| Compound | Symmetry | System | experiment | Method | Volume [Å³ per atom] |
|---|---|---|---|---|---|
| In2N3Sc | P-3m1 | - | - | DFT-PBEsol | 12.0 |
| Ti | P6/mmm | - | Ti (P63/mmc): volume 17.64 Å³/atom (diffraction) | DFT (r2SCAN) | 17.0 |
| galena (PbS) | - | -1.5% biaxial strain in the (001) plane | unstrained PbS (Fm-3m): volume 25.98 Å³/atom (200 K, diffraction) | LAK | 27.7 |
| ordered Ga0.5Al0.5N | P4/mmm | -1% uniaxial strain along [001] | - | PET-OMat-S (machine-learned potential) | 9.1 |
| SnGe | F-43m | -1.5% biaxial strain in the (001) plane | - | WC | 28.1 |
| otavite (CCdO3) | R-3c | - | volume 11.39 Å³/atom (diffraction) | DFT-PBEsol | 11.5 |
| alpha-Ge | - | +1.5% biaxial strain in the (001) plane | unstrained Ge (Fd-3m): volume 22.63 Å³/atom (diffraction) | MACE-MPA-0 (machine-learned potential) | 23.8 |
| AuIn2 | Fm-3m | - | volume 22.91 Å³/atom (diffraction) | DFT-PBE | 24.8 |
| Y2C | R-3m | -1% biaxial strain in the (0001) plane | unstrained Y2C (R-3m): volume 22.71 Å³/atom (diffraction) | DFT-PBE | 22.6 |
| LiH | Fm-3m | at 20 GPa | LiH (Fm-3m) at ambient pressure: volume 8.16 Å³/atom (diffraction) | PET-OMAD-S (machine-learned potential) | 5.6 |
| antifluorite K2Se | Fm-3m | at 3 GPa | K2Se (Fm-3m) at ambient pressure: volume 37.69 Å³/atom (diffraction) | DFT-PBEsol | 32.2 |
| OSn2 | P-3m1 | - | - | DFT (r2SCAN) | 19.7 |
| IrCuGa2 | P4/mmm | - | - | r²SCAN+SOC | 13.6 |
| L12 AlZr3 | - | at 2 GPa | AlZr3 (Pm-3m) at ambient pressure: volume 21.18 Å³/atom (diffraction) | PET-MAD-S 1.6 (machine-learned potential) | 20.7 |
| CaGeLi2O4 | I-42m | - | volume 10.89 Å³/atom (diffraction) | PET-OMAD-S (machine-learned potential) | 10.7 |
| zinc-blende BP | F-43m | -4.5% biaxial strain in the (111) plane | unstrained BP (F-43m): volume 11.68 Å³/atom (diffraction) | PBE+D3(BJ) | 10.8 |
| lonsdaleite Si | - | +2% biaxial strain in the (0001) plane | unstrained Si (Fd-3m): volume 20.02 Å³/atom (298 K, diffraction) | SCC-DFTB (tight binding) | 21.0 |
| 4H-Ag | P63/mmc | started as P63/mmc | volume 18.04 Å³/atom (diffraction) | SCC-DFTB (tight binding) | 19.3 |
| B4 OZn | - | at 4 GPa | OZn (P63mc) at ambient pressure: volume 11.90 Å³/atom (298 K, diffraction) | DFT-PBEsol | 11.6 |
| Ni2AgSn | Fm-3m | - | - | PET-OMat-S (machine-learned potential) | 14.7 |
| AsLuO4 | I41/amd | - | volume 12.53 Å³/atom (diffraction) | DFT-PBEsol | 12.7 |
| zinc blende GaSb | F-43m | at 3 GPa | - | PET-OMAD-S (machine-learned potential) | 27.0 |
| zinc blende AsGa | - | - | volume 22.59 Å³/atom (diffraction) | GFN1-xTB (tight binding) | 24.1 |
| NiAs-type NiTe | P63/mmc | - | volume 18.15 Å³/atom (diffraction) | PET-OMat-S (machine-learned potential) | 18.4 |